Calculated properties

DFT-PBEsol gives ScAuO2 (space group R-3m) (remark: doubtful: two programs disagree under PBEsol) an electron band mass of 0.36 m_0.

DFT-HSE06 predicts that rhombohedral NaLi2Ag3C6 (space group R32) has a ΔHf of 0.36 eV per atom.

DFT-HSE06 predicts that tetragonal Mg2Y2Ag3Au (space group I4mm) has a bulk modulus B0 of 65 GPa.

DFT-r2SCAN gives tetragonal La2Zn2AsSbO2 (space group P4mm) a lattice parameter a of 4.158 Å, a cell length c of 9.368 Å, a theoretical density of 6.535 g cm⁻³ and a mean nearest-neighbour (NN) spacing of 2.500 Å.

PET-MAD-S 1.6 (machine-learned potential) predicts that monoclinic Sr2SeS2 (space group C2/m) has a lowest optical phonon frequency at Γ (imaginary shown as negative) of -30.26 cm^-1.

DFT (LDA) gives SnSeTe (space group P-3m1) (-3% biaxial strain in the (0001) plane) a DOS near EF (about ±0.2 eV) of 0.473 states/eV per atom and an average in-plane stress (tensile positive) of -0.273 GPa.

PET-OMAD-S (machine-learned potential) predicts that rhombohedral Mg2Cd3STe4 (space group R3m) has a volume of 31.6 Å³/atom.

r2SCAN+D3(BJ)-ATM predicts that Ba3Sc2Cu2O5S2 (space group I4/mmm) (-1.5% uniaxial strain along [001]) (remark: without LO-TO splitting) has a highest optical phonon frequency at Γ of 731 cm^-1.

DFT-HSE06 gives cubic RuCu2Ti (space group F-43m) a lowest optical phonon frequency at Γ (imaginary shown as negative) of 163.5 cm^-1.

DFT (LDA) predicts that rhombohedral La2CoSn (space group R3m) has a DOS near EF (about ±0.2 eV) of 0.965 states/eV per atom and a mean Fermi velocity ⟨vF⟩ of 2.238 10⁵ m/s.

DFT-r2SCAN predicts that monoclinic SrAuO2 (space group C2/m) has a theoretical bandgap of 1.83 eV.

WC gives tetragonal BiAlO3 (space group P4mm) (at 5 GPa) a volume of 10.6 Å³/atom.

DFT-PBEsol predicts that tetragonal AlPdAu6 (space group I4/mmm) has a c33 of 201.3 GPa, a c44 of 43.37 GPa, a ν_VRH of 0.402, an isotropic aggregate VP of 3.638 km/s, a vt (polycrystal) of 1.471 km/s and a Debye temperature (elastic) of 195.5 K.

DFT-PBEsol predicts that trigonal BaCaCd2Ag2 (space group P-3m1) has a ΔHf of -0.30 eV per atom.

DFT-r2SCAN gives cubic CsCdCl3 (space group Pm-3m) a lowest optical phonon frequency at Γ (imaginary shown as negative) of 53.36 cm^-1.

HSE12+SOC gives orthorhombic Ti6HfNb2In3 (space group Cmmm) (-2.4% biaxial strain in the (001) plane) a volume of 18.2 Å³/atom.

DFT-r2SCAN predicts that tetragonal MgNb2Si2 (space group P4/mbm) (on the lattice of MgMo2Si2) has a ρ(300 K) of 26.7 μΩ-cm.

DFT-HSE06 predicts that tetragonal MgZn4Se2Te3 (space group I-4m2) (on the lattice of MgCd4Se2Te3) has a theoretical bandgap of 1.49 eV.

evGW0@r2SCAN predicts that orthorhombic Ga2PN (space group Pmc2_1) has a theoretical bandgap of 1.25 eV.

DFT-HSE06 predicts that monoclinic Sr2ZnGe3 (space group Cm) has a theoretical bandgap of 0.00 eV.

DFT-r2SCAN gives orthorhombic Cs2AuAs (space group Cmcm) (-0.75% biaxial strain in the (001) plane) (remark: without LO-TO splitting) a highest optical phonon frequency at Γ of 200 cm^-1.

PBE0 gives CdZnSSe (space group Pmm2) (+2.4% biaxial strain in the (001) plane) a theoretical bandgap of 2.67 eV. In experiments on Cd0.5Zn0.5S0.5Se0.5 (wurtzite, P63mc), the band gap is 2.43 eV (film, 300 K, optical transmission).

DFT-PBEsol gives orthorhombic Cd3Se2S (space group Cmc2_1) a volume of 26.9 Å³/atom.

PET-OMat-S (machine-learned potential) predicts that tetragonal Co2FeZn (space group P4/mmm) has a c44 of 126.2 GPa, a ν_VRH of 0.321, an isotropic aggregate VP of 5.356 km/s, a vt (polycrystal) of 2.750 km/s and a Debye temperature (elastic) of 405.1 K.